Simulation summary

compound; space group; system; functional; remark; highest zone-center phonon [cm⁻¹]; lab value
Ga₂SeTe₂; #44; +3% (001) biaxial strain; r²SCAN; without LO-TO splitting; 257; -
SnGaTi₂; #119; -; optPBE-vdW; without LO-TO splitting; 280; -
BeCd3Se2Te2; Pmm2; -; HSE; without LO-TO splitting; 445; -
La2IrRh; Fm-3m; -; GGA-PBEsol; without LO-TO splitting; 117; -
Y₃SbBi₂; #164; -; GGA-PBEsol; without LO-TO splitting; 174; -
AlIn₂Zr; #139; -; PET-OMat-S (machine-learned potential); without LO-TO splitting; 258; -
Pd₂ZrLuSb₂; #164; -; MACE-MPA-0 (machine-learned potential); without LO-TO splitting; 190; -
MgPtNiZn; I-4m2; -; GGA-PBEsol; without LO-TO splitting; 319; -
ilmenite NiTiO3; R-3; -; HSE; "not the ground state; without LO-TO splitting"; 724; highest zone-centre phonon = 705 cm⁻¹ (powder, Raman spectroscopy)
Al₃IrMg₂; #194; -; GGA-PBEsol; without LO-TO splitting; 493; -
HfPtSi; Imm2; -; MACE-MPA-0 (machine-learned potential); without LO-TO splitting; 387; -
Be₃HgS₃Te; #160; -; SevenNet-l3i5 (machine-learned potential); without LO-TO splitting; 562; -
Ge8SiC; Imm2; -3.6% biaxial strain in the (001) plane; GGA-PBEsol; without LO-TO splitting; 517; -
Rb2Ca2SbBi; P4mm; -3% uniaxial strain along [100]; r²SCAN; without LO-TO splitting; 202; -
VTlCs₂Se₄; #121; uniaxial strain ε = -2.25% along [110]; GGA-PBEsol; without LO-TO splitting; 381; -
titanium monosilicide; #194; -; GGA-PBEsol; without LO-TO splitting; 436; -